Calculated properties

formula, space group, method, volume [Å³ per atom], measured
LaSi2NbO8, I-4m2, MACE-MPA-0 (machine-learned potential), 12.3, -
chalcopyrite GaAlP2, -, DFT-PBE, 21.1, -
AlGa3SbAs3, R3m, DFT-PBEsol, 24.2, -
SnGe, R-3m, DFT-PBE, 30.2, -
B4 MgO, -, rigid-ion Morse (force field), 12.1, "MgO (Fm-3m): volume = 9.34 Å³/atom (296 K, diffraction)"
FeSi-type RuSi, -, PET-MAD-S 1.6 (machine-learned potential), 13.1, -
Sn7ZnO8, Cm, SevenNet-0+D3(BJ) (machine-learned potential), 16.8, -
tetragonal perovskite SrZrO3, -, SevenNet-l3i5+D3(BJ) (machine-learned potential), 14.1, SrZrO3 (Pnma): volume = 13.79 Å³/atom (diffraction)
Sn2SiGeO8, Pm, DFT-PBE, 10.7, -
rock-salt CdO, -, PBEsol+D3(BJ), 12.7, volume = 12.95 Å³/atom (diffraction)
TiSi, Cmmm, r2SCAN+rVV10, 14.3, -
Ni3Ti-type HfPd3, -, DFT-PBE, 16.1, volume = 15.57 Å³/atom (diffraction)